WSeTe [Pnnm]
functional: rev-vdW-DF2
volume per atom: 23 Å³ per atom

WMoS₂Te₂ [Cm, #8]
functional: rev-vdW-DF2
volume per atom: 22 Å³ per atom

cesium potassium chloride CsKCl₂ [P4/mmm, #123]
functional: PBE+D3(BJ)
volume per atom: 32 Å³ per atom

Cd₂SSe [R3̄m, #166]
functional: PW91
volume per atom: 22 Å³ per atom

aluminium (Al) [Fm3̄m, #225]
functional: LDA
volume per atom: 16 Å³ per atom
expt.: volume = 16.41 Å³/atom (diffraction)

β-Si3N4 [P63/m]
functional: PBE
volume per atom: 11 Å³ per atom
expt.: volume = 10.39 Å³/atom (150 K, diffraction)

mercury zinc telluride HgZn₅Te₆ [Cm, #8]
functional: PBEsol
volume per atom: 29 Å³ per atom

Sn₃S₄Se₂ [Cm, #8]
functional: PET-OMat-S+D3(BJ) (machine-learned potential)
volume per atom: 24 Å³ per atom

Nb2WMo [Cmmm]
functional: PBEsol
volume per atom: 16 Å³ per atom

Hg5SSe2Te2 [R3m]
functional: PBEsol
volume per atom: 30 Å³ per atom

rock-salt stannous telluride [Fm3̄m, #225]
functional: PET-MAD-S 1.6 (machine-learned potential)
volume per atom: 33 Å³ per atom
expt.: volume = 31.45 Å³/atom (diffraction)

SrCa₇ intermetallic [P6̄m2, #187]
functional: LDA
volume per atom: 39 Å³ per atom